TaCl5 (C2/m): theory against experiment

Density: calculated: r2SCAN+rVV10 3.8 g/cm³ | lab: 3.76 g/cm³; 3.68 g/cm³ (288 to 298 K)
Volume: calculated: DFT-LDA 23.96 Å³/atom; r2SCAN meta-GGA 28.7 Å³/atom; PBE0 35.46 Å³/atom; optB86b-vdW 26.29 Å³/atom; r2SCAN+D4 27.16 Å³/atom; r2SCAN+D3 26.62 Å³/atom; DFT (PBEsol) 29.64 Å³/atom; DFT (PBE) 36.06 Å³/atom; HSE06 hybrid DFT 35.37 Å³/atom; PBE+D3 27.03 Å³/atom; MACE-MPA-0 (a learned potential that was trained on PBE), at its own relaxed structure and not DFT's 34.08 Å³/atom; r2SCAN-L 27.92 Å³/atom; rev-vdW-DF2 26.41 Å³/atom; revPBE+D3 26.33 Å³/atom | lab: 26.38 Å³/atom (193 K, diffraction)
Formation energy: calculated: DFT-LDA -1.554 eV/atom; PET-OMATPES (a learned potential that was trained on r2SCAN), at its own relaxed structure and not DFT's -1.579 eV/atom; r2SCAN+D3 -1.638 eV/atom; MS2 -1.413 eV/atom; PBE0 -1.479 eV/atom; r2SCAN+rVV10 -1.654 eV/atom; HSE06 hybrid DFT -1.472 eV/atom; DFT (PBEsol) -1.411 eV/atom; r2SCAN, corrected for spin-orbit coupling -1.595 eV/atom; r2SCAN meta-GGA -1.591 eV/atom; r2SCAN+D4 -1.648 eV/atom; r2SCAN+rVV10, corrected for spin-orbit coupling -1.652 eV/atom; r2SCAN0 -1.608 eV/atom; DFT (PBE) -1.399 eV/atom | lab: -859 kJ/mol, or -1.484 eV/atom (formation enthalpy, monoclinic, 298 K); -857 kJ/mol, or -1.48 eV/atom (formation enthalpy, 298 K)